Computed values

| Compound | Symmetry | Case | experiment | Method | Result |
|---|---|---|---|---|---|
| β-GaS | - | Na interstitial | - | r²SCAN+rVV10, against HSE06's band edges | donor level below the CBM 0.44 eV; acceptor charge transition level referenced to the VBM 1.97 eV; min(ET − EV, EC − ET) for the deepest defect level 0.44 eV |
| mercury cadmium tin oxide (Hg8Cd7SnO16) | C2/m, no. 12 | (120)-oriented surface | - | r2SCAN | IP 4.73 eV |
| TaW intermetallic | Cmmm, no. 65 | - | - | r2SCAN | shear modulus μ 77 GPa; E 209 GPa |
| BaGa(BO3)F2 | P63/m, no. 176 | - | volume = 12.54 Å³/atom (diffraction) | r2SCAN | volume 12.4 Å3/atom |
| La9In3O2 | P-3m1 | - | - | r2SCAN | net magnetization 0.00 μB per atom |
| thulium cobalt carbide (TmCoC2) | Amm2, no. 38 | (100)-oriented surface | - | RPBE | energy of nitrogen adsorption with the revised Perdew–Burke–Ernzerhof (RPBE) functional 0.06 eV |
| matlockite-type BaBrF | P4/nmm | - | - | r2SCAN | net magnetization 0.00 μB per atom |
| Nb5Mo3 | P4/mmm | - | - | r2SCAN | net magnetization 0.00 μB per atom |